First-principles data

At the r2SCAN level, Ag5BiO5 in C2/m (-0.8% biaxial strain in the (001) plane) shows a lattice constant a of 11.33 Å, a lattice constant b of 4.369 Å, a lattice parameter c of 7.136 Å, a crystallographic density Dx of 8.644 g/cc, an average distance from each atom to its closest neighbor of 2.205 Å and a shortest O nearest-neighbour distance of 2.116 Å.
As measured, unstrained Se (hexagonal, P3121) has a = 4.36 Å (298 K). According to r²SCAN+D3(BJ), trigonal Se in P3121 (+3% uniaxial strain along [11-20]) (remark: doubtful) has a lattice constant a of 4.305 Å.
According to r²SCAN+rVV10, trigonal In2B2P3As in P3m1 has a lattice constant a of 3.106 Å, a lattice parameter c of 17.14 Å, a crystallographic density Dx of 4.860 g/cc and an average distance from each atom to its closest neighbor of 2.123 Å.
At the r2SCAN level, orthorhombic RhSn in Pnma shows a lattice constant a of 5.833 Å, a lattice constant b of 3.905 Å, a lattice parameter c of 6.607 Å, a crystallographic density Dx of 9.782 g/cc, an average distance from each atom to its closest neighbor of 2.659 Å and a shortest Rh nearest-neighbour distance of 2.659 Å.
At the HSE06+D3 level, trigonal Al6Te2Se3S in P3m1 ((0001)-plane biaxial strain: +1%) shows a lattice constant a of 3.856 Å, a lattice parameter c of 25.27 Å, a crystallographic density Dx of 3.502 g/cc, an average distance from each atom to its closest neighbor of 2.500 Å, a shortest Te nearest-neighbour distance of 2.610 Å and a longest center-to-vertex distance in the Te coordination polyhedron of 2.610 Å.
According to PBEsol, tetragonal Nd2MnReSn2 in P-4m2 (under 3 GPa) (remark: doubtful) has a lattice constant a of 4.368 Å, a lattice parameter c of 7.056 Å, a crystallographic density Dx of 9.463 g/cc, an average distance from each atom to its closest neighbor of 2.826 Å, a shortest Mn nearest-neighbour distance of 2.698 Å and a longest center-to-vertex distance in the Mn coordination polyhedron of 2.698 Å.
In experiments on PICl6 (P-421m), a = 9.26, c = 5.68 Å (crystal structure determination) and the density is 2.53 g/cm³ (tetragonal, single crystal, X-ray density from lattice constants, X-ray diffraction). According to HSE06+D3, tetragonal PICl6 in P-421m has a lattice constant a of 9.659 Å, a lattice parameter c of 5.663 Å, a crystallographic density Dx of 2.330 g/cc, an average distance from each atom to its closest neighbor of 2.164 Å, a shortest I nearest-neighbour distance of 2.539 Å and a longest center-to-vertex distance in the I coordination polyhedron of 2.539 Å.
According to HSE06+D3, monoclinic PbRuO3 in P21/m (under 6 GPa) has a lattice constant a of 6.351 Å, a lattice constant b of 3.126 Å, a lattice parameter c of 6.459 Å, a crystallographic density Dx of 9.574 g/cc, an average distance from each atom to its closest neighbor of 2.018 Å and a shortest Pb nearest-neighbour distance of 2.307 Å.
At the r2SCAN level, orthorhombic Na2CuSbS4 in Amm2 ((001)-plane biaxial strain: -1.5%) shows a lattice constant a of 4.190 Å, a lattice constant b of 7.661 Å, a lattice parameter c of 12.38 Å, a crystallographic density Dx of 3.003 g/cc, an average distance from each atom to its closest neighbor of 2.425 Å and a shortest Cu nearest-neighbour distance of 2.263 Å.
According to r2SCAN, orthorhombic AgTeS2 in Pmn21 ((010)-plane biaxial strain: -1%) has a lattice constant a of 3.616 Å, a lattice constant b of 7.520 Å, a lattice parameter c of 7.224 Å, a crystallographic density Dx of 5.065 g/cc, an average distance from each atom to its closest neighbor of 2.370 Å and a shortest Te nearest-neighbour distance of 2.317 Å.
According to r2SCAN, tetragonal Sr2IrPt3Al4 in P-4m2 has a lattice constant a of 4.320 Å, a lattice parameter c of 10.39 Å, a crystallographic density Dx of 9.083 g/cc and an average distance from each atom to its closest neighbor of 2.680 Å.
At the r2SCAN level, tetragonal PtAg3 in I4/mmm shows a lattice constant a of 4.088 Å, a lattice parameter c of 7.966 Å, a crystallographic density Dx of 12.94 g/cc, an average distance from each atom to its closest neighbor of 2.854 Å and a d_min(Pt–any atom) of 2.854 Å.
At the r2SCAN level, rhombohedral Si3Ge6C in R3m shows a lattice constant a of 3.825 Å, a lattice parameter c of 46.88 Å, a crystallographic density Dx of 4.463 g/cc, an average distance from each atom to its closest neighbor of 2.271 Å, a shortest Ge nearest-neighbour distance of 2.286 Å and a longest center-to-vertex distance in the Ge coordination polyhedron of 2.457 Å.
According to PBEsol, monoclinic In8Ge3 in C2/m has a lattice constant a of 9.890 Å, a lattice constant b of 4.710 Å, a lattice parameter c of 11.55 Å, a crystallographic density Dx of 7.284 g/cc, an average distance from each atom to its closest neighbor of 3.072 Å and a ∠(a, c) of the conventional cell of 105.6 °.
Experiment gives CdS (wurtzite, zincblende) a density of 4.82 g/cm³ (300 K). At the r2SCAN level, rhombohedral cadmium sulfide (CdS) in R3m shows a lattice constant a of 4.166 Å, a lattice parameter c of 50.83 Å, a crystallographic density Dx of 4.710 g/cc and an average distance from each atom to its closest neighbor of 2.547 Å.
Experimentally, Zn2PN3 (Cmc21) has a = 9.378, b = 5.477, c = 4.924 Å (powder X-ray diffraction, on the paper's own axes). According to HSE06, wurtzite-derived Zn2PN3 ((001)-plane biaxial strain: +1%) has a lattice constant a of 9.455 Å, a lattice constant b of 5.518 Å, a lattice parameter c of 4.892 Å, a crystallographic density Dx of 5.303 g/cc, an average distance from each atom to its closest neighbor of 1.764 Å and a shortest N nearest-neighbour distance of 1.613 Å.
According to HSE06, Cd3Zn2STe4 in Cm has a lattice constant a of 14.66 Å, a lattice constant b of 4.419 Å, a lattice parameter c of 10.82 Å, a crystallographic density Dx of 5.494 g/cc, an average distance from each atom to its closest neighbor of 2.616 Å and a ∠(a, c) of the conventional cell of 119.4 °.
At the HSE06 level, monoclinic B2SbAs in Cm (Cm site ordering, fraction of unlike pairs = 44%) shows a lattice constant a of 13.15 Å, a lattice constant b of 3.522 Å, a lattice parameter c of 8.446 Å, a crystallographic density Dx of 5.785 g/cc, an average distance from each atom to its closest neighbor of 2.117 Å and a ∠(a, c) of the conventional cell of 106.0 °.
At the r2SCAN level, orthorhombic Sc7Ge2Te2 in Imm2 shows a lattice constant a of 4.005 Å, a lattice constant b of 13.90 Å, a lattice parameter c of 8.884 Å, a crystallographic density Dx of 4.803 g/cc, an average distance from each atom to its closest neighbor of 2.801 Å and a shortest Te nearest-neighbour distance of 2.860 Å.
At the HSE06+D3 level, As4Te5 in P21/m (at 1.5 GPa) shows a lattice constant a of 7.750 Å, a lattice constant b of 8.470 Å, a lattice parameter c of 8.493 Å, a crystallographic density Dx of 5.704 g/cc, an average distance from each atom to its closest neighbor of 2.564 Å and a shortest As nearest-neighbour distance of 2.479 Å.
Experimentally, FePt2Ni (ferronickelplatinum, P4/mmm) has a density of 15.39 g/cm³. At the PBEsol level, tetragonal FePt2Ni in I4/mmm shows a lattice constant a of 3.807 Å, a lattice parameter c of 7.245 Å, a crystallographic density Dx of 15.97 g/cc and an average distance from each atom to its closest neighbor of 2.627 Å.
At the HSE06+D3 level, cubic Rn in Im-3m (under 1.5 GPa) shows a lattice constant a of 4.825 Å, a crystallographic density Dx of 6.564 g/cc, an average distance from each atom to its closest neighbor of 4.179 Å, a shortest Rn nearest-neighbour distance of 4.179 Å, a longest center-to-vertex distance in the Rn coordination polyhedron of 4.179 Å and a (V − V0)/V0 of -26.93 %.
When Hf9Ni11 (I4/m) at ambient pressure is measured, a = 9.801, c = 6.532 Å (polycrystal, powder XRD). At the r2SCAN level, tetragonal Hf9Ni11 in I4/m (under 4 GPa) shows a lattice constant a of 9.734 Å, a lattice parameter c of 6.335 Å, a crystallographic density Dx of 12.46 g/cc, an average distance from each atom to its closest neighbor of 2.593 Å, a shortest Ni nearest-neighbour distance of 2.570 Å and a longest center-to-vertex distance in the Ni coordination polyhedron of 3.058 Å.
At the r2SCAN level, monoclinic YBi2Cu3O6 in C2/m shows a lattice constant a of 6.306 Å, a lattice constant b of 10.92 Å, a lattice parameter c of 6.136 Å, a crystallographic density Dx of 6.638 g/cc, an average distance from each atom to its closest neighbor of 1.949 Å and a ∠(a, c) of the conventional cell of 110.1 °.
At the r2SCAN level, rhombohedral In3Te2 in R-3m (under 1 GPa) shows a lattice constant a of 4.338 Å, a lattice parameter c of 27.74 Å, a crystallographic density Dx of 6.608 g/cc, an average distance from each atom to its closest neighbor of 3.066 Å, a shortest In nearest-neighbour distance of 3.042 Å and a longest center-to-vertex distance in the In coordination polyhedron of 3.163 Å.
According to r²SCAN+rVV10, orthorhombic NbMoTe4 in Amm2 (uniaxially strained by +1.6% along [100]) has a lattice constant a of 3.715 Å, a lattice constant b of 13.80 Å, a lattice parameter c of 6.231 Å, a crystallographic density Dx of 7.271 g/cc, an average distance from each atom to its closest neighbor of 2.742 Å and a shortest Nb nearest-neighbour distance of 2.788 Å.
At the r²SCAN+D3(BJ) level, TiPtTe4 in P2/m (at 1.5 GPa) shows a lattice constant a of 5.884 Å, a lattice constant b of 3.921 Å, a lattice parameter c of 6.719 Å, a crystallographic density Dx of 8.070 g/cc, an average distance from each atom to its closest neighbor of 2.710 Å and a shortest Pt nearest-neighbour distance of 2.683 Å.
As measured, BaNiO3 (P63mc) has a = 5.631, c = 4.808 Å (diffraction). At the PBEsol level, hexagonal barium nickelate (BaNiO3) in P63mc shows a lattice constant a of 5.587 Å, a lattice parameter c of 4.792 Å, a crystallographic density Dx of 6.256 g/cc and an average distance from each atom to its closest neighbor of 2.054 Å.
According to PBEsol, tetragonal Co3Rh5 in P4/mmm has a lattice constant a of 2.629 Å, a lattice parameter c of 14.33 Å, a crystallographic density Dx of 11.59 g/cc and an average distance from each atom to its closest neighbor of 2.544 Å.
According to r2SCAN, orthorhombic HfSi2O6 in C222 (under 5 GPa) has a lattice constant a of 5.098 Å, a lattice constant b of 9.599 Å, a lattice parameter c of 5.906 Å, a crystallographic density Dx of 3.800 g/cc, an average distance from each atom to its closest neighbor of 1.634 Å and a shortest O nearest-neighbour distance of 1.595 Å.
According to r2SCAN, orthorhombic Mg5Zn in Amm2 ((100)-plane biaxial strain: +2%) has a lattice constant a of 4.917 Å, a lattice constant b of 3.233 Å, a lattice parameter c of 16.18 Å, a crystallographic density Dx of 2.413 g/cc, an average distance from each atom to its closest neighbor of 3.044 Å and a shortest Mg nearest-neighbour distance of 3.020 Å.
As measured, C10H24N2NiO6 (C2) has a = 9.85, b = 6.428, c = 13.097 Å (single crystal, 150 K, single-crystal X-ray diffraction, on the paper's own axes). According to r²SCAN+rVV10, monoclinic C10H24N2NiO6 in C2 has a lattice constant a of 9.603 Å, a lattice parameter c of 12.78 Å, a crystallographic density Dx of 1.486 g/cc, an average distance from each atom to its closest neighbor of 1.113 Å, a ∠(a, c) of the conventional cell of 110.7 ° and a shortest Ni nearest-neighbour distance of 2.051 Å.